First-principles data

| Compound | Symmetry | Theory | Enthalpy of formation [eV per atom] | lab value |
|---|---|---|---|---|
| zinc oxide (ZnO) | - | RPBE | -1.31 | formation enthalpy = -348 kJ/mol, or -1.8 eV/atom (298 K) |
| CeIn3 | Pm-3m | r²SCANh | -0.65 | formation enthalpy = -47.88 kcal/mol, or -0.5191 eV/atom (AuCu3 type, 298 K, DTA) |
| perovskite barium zirconium sulfide | - | r²SCAN+D3 | -2.17 | - |
| CdCl2-type cobalt chloride | - | r²SCAN0 | -1.55 | formation enthalpy = -313 kJ/mol (CdCl2 type) |
| alpha-arsenic telluride | C2/m | vdW-DF3-opt2 | -0.01 | formation enthalpy = -9 kcal/mol (298 K) |
| tetradymite-type Sb₂Te₂Se | - | GGA-PBEsol | -0.18 | - |
| AlB2-type holmium diboride | - | vdW-DF3-opt2 | -0.66 | - |
| Cr₅Ge₃ | I4/mcm | r²SCAN+rVV10 | -0.02 | - |
| CsLu7S11 | Cmce | HSEsol | -2.25 | - |
| Nd2Te3 | Pnma | r²SCAN | -1.74 | Nd2Te3 (phase not stated): formation enthalpy = -190 kcal/mol (298 K) |
| cobalt(II,III) oxide (Co₃O₄) | Fd-3m | GGA-PBEsol | -1.07 | formation enthalpy = -891 kJ/mol, or -1.32 eV/atom (298 K) |
| GdPt₂ | Fd-3m | r²SCAN | -1.15 | formation enthalpy = -299.9 kJ/mol (powder, direct synthesis calorimetry) |
| ScAg₂ | I4/mmm | LAK | -0.13 | - |
| URu₂Si₂ | I4/mmm | optB86b-vdW | -0.63 | - |
| hexagonal P4O10 | R3c | vdW-DF3-opt2 | -2.00 | formation enthalpy = -713.2 kcal/mol, or -2.209 eV/atom (hexagonal (H form), 298 K) |
| cubic hafnium(IV) nitride | - | r²SCAN+D3 | -1.86 | - |
| hafnium indium carbide MAX phase | - | revTPSS | -0.81 | - |
| zabuyelite (lithium carbonate) | C2/c | HSE | -1.97 | formation enthalpy = -1215.9 kJ/mol (298 K) |
| SeCl4 | C2/c | rVV10 | -0.54 | formation enthalpy = -45.1 kcal/mol, or -0.391 eV/atom (298 K) |
| CrB-type YSi | Cmcm | GGA-PBE | -0.86 | formation enthalpy = -135 kJ/mol (298 K) |
| sodium hexafluoroaluminate (Na₃AlF₆) | P2₁/c | r²SCAN-L | -3.26 | formation enthalpy = -3318 kJ/mol (cryolite, 298 K) |
| cubic CsPbCl3 | Pm-3m | B3LYP | -1.70 | - |
| alpha-MnMoO4 | C2/m | r²SCAN+D4 | -2.17 | formation enthalpy = -284.8 kcal/mol, or -2.058 eV/atom (298 K, solution calorimetry) |
| MoSi2-type Hf₂Cu | I4/mmm | r²SCAN | -0.16 | - |